Calculated properties

* CuNa2As (No. 63): r2SCAN formation energy -0.5 eV/atom
* NiLaBC (No. 129): r2SCAN formation energy -0.4 eV/atom
* Rb2KTe3 (Pbam): r²SCAN+rVV10 formation energy -1.0 eV/atom
* Al10NiMgTl2F36 (No. 2): r2SCAN formation energy -3.6 eV/atom
* In5ZnO8 (No. 216): r²SCAN+rVV10 formation energy -1.8 eV/atom
* orthorhombic perovskite CaTlCl3 (No. 62): r²SCAN+rVV10 formation energy -2.2 eV/atom
* Ag2Sn2Te3 (P21/c): r²SCAN+rVV10 formation energy -0.1 eV/atom
* InKSb4 (No. 5): r²SCAN+rVV10 formation energy -0.2 eV/atom
* Al3In2Sb5 (No. 20): r²SCAN+rVV10 formation energy -0.2 eV/atom
* Bi9Te (C2/m), no spin: r²SCAN+rVV10 formation energy 0.0 eV/atom
* rock-salt SrTe (Fm-3m): r2SCAN formation energy -2.0 eV/atom
* GaScLi6N4 (No. 199): r2SCAN formation energy -0.9 eV/atom
* PtAsP (No. 198): r2SCAN formation energy -0.7 eV/atom
* Mg2SeS (No. 115): r²SCAN+rVV10 formation energy -1.5 eV/atom
* LiC8 (No. 191): r2SCAN formation energy 0.0 eV/atom
* InAlSb2 (I-42d): HSE06 formation energy -0.3 eV/atom
* Nb4CAs3 (P63/mmc): r2SCAN formation energy -0.8 eV/atom
* BiIn (No. 194): r2SCAN formation energy 0.1 eV/atom
* TiMg4N4 (No. 2): r2SCAN formation energy -1.2 eV/atom
* In2Te3 (No. 8): r²SCAN+rVV10 formation energy -0.4 eV/atom; vs experiment: In2Te3 (F-43m): formation enthalpy -47.4 kcal/mol (298 K, combustion calorimetry)
* TiHfO4 (No. 141): r2SCAN formation energy -3.5 eV/atom; vs experiment: TiHfO4 (orthorhombic alpha-PbO2 type, disordered, Pbcn): formation enthalpy -2034 kJ/mol (powder, 298 K, oxide-melt solution calorimetry with tabulated oxide enthalpies)
* SrGa2As2 (P63/mmc): r2SCAN formation energy -0.8 eV/atom
* NiBa4O5 (No. 129): r²SCAN+U formation energy -2.5 eV/atom
* Sn6InZnCo12MnZr7 (No. 216): r2SCAN formation energy -0.3 eV/atom
* Zn2Ge5N8 (No. 36): r2SCAN formation energy -0.2 eV/atom
* HfPbS3 (No. 63): r²SCAN+rVV10 formation energy -1.4 eV/atom
* AlBO3 (C2/m): r2SCAN formation energy -2.9 eV/atom
* breathing pyrochlore Cr4GaLiO8: r²SCAN+U formation energy -2.4 eV/atom
* Ag3Ge2Si3P6 (I-43m): r²SCAN+rVV10 formation energy -0.2 eV/atom
* Nb2Ta2Cu2O11 (No. 15): r²SCAN+U formation energy -2.6 eV/atom
* SrLaZrTaO4N2 (Pc): HSE06 formation energy -2.7 eV/atom
* TeO2 (No. 14): HSE06+D3 formation energy -1.0 eV/atom; vs experiment: TeO2 (P41212): formation enthalpy -322.6 kJ/mol (298 K)